[GGA-PBEsol] Ta2WMo2 (I4mm, no. 107), -1.5% (001) biaxial strain: calculated bandgap energy = 0.0 eV
[vdW-DF-cx] YSc2GaN4 (C2/m, no. 12) (remark: doubtful: it includes the strain energy of another functional's geometry): ΔE_f = -1.7 eV atom⁻¹
[GGA-PBEsol] 6H-SiC: softest optical mode frequency at q = 0 (negative if unstable) = 139.5 1/cm, mean electronic dielectric constant ε_∞ = 7.167, direction-averaged n(0) = 2.677, Δn (n_e − n_o) = 0.048 [lab value: electronic permittivity = 6.7 (6H, 300 K), refractive index = 2.6894 (6H, at 498 nm), size of the birefringence = 0.043 (6-layer polytype, at 589 nm, Thibault's sodium-light value)]
[GGA-PBEsol] LaRhSi3 (I4mm), +1.2% shear strain between [100] and [001]: DOS within ~0.2 eV of E_F = 0.353 states/eV per atom, E_strain = 0.567 meV per atom, shear stress = 0.870 GPa
[RPBE] CoNiGeSi (Pm, no. 6), uniaxial [100] strain of -0.8%: DOS within ~0.2 eV of E_F = 0.392 states/eV per atom, E_strain = 0.256 meV per atom, uniaxial stress σ (positive in tension) = -0.784 GPa
[GGA-PBEsol] Ir5CoSi2Ge (Pm): net magnetic moment μ = 0.2 μB per atom
[GGA-PBE] ScV5Si5 (C2/m, no. 12): unit cell dimension a = 17.86 angstrom, lattice constant b = 4.931 angstrom, unit-cell edge length c = 7.607 angstrom, conventional unit cell angle β = 115.2 degrees
[r2SCAN+rVV10] NbOCl3 (P42/mnm, no. 136), at 1.5 GPa: directional harmonic mean hole mass ⟨1/m_h*⟩⁻¹ = 1.452 m_e
[GGA-PBE] Cr3Ge (Pm-3m): volume per atom = 12 Å^3/atom
[SevenNet-l3i5 (machine-learned potential)] Cu (I4/mmm): relative total energy (P63/mmc phase taken as zero) = 26.73 meV per atom
[PET-OMat-S (machine-learned potential)] Cd2AsCl (P3m1, no. 156), at 3 GPa: volume per atom = 26 Å^3/atom
[r2SCAN+D3(BJ)] Rb2CdF2Cl2 (P4/mmm, no. 123): directional harmonic mean hole mass ⟨1/m_h*⟩⁻¹ = 1.172 m_e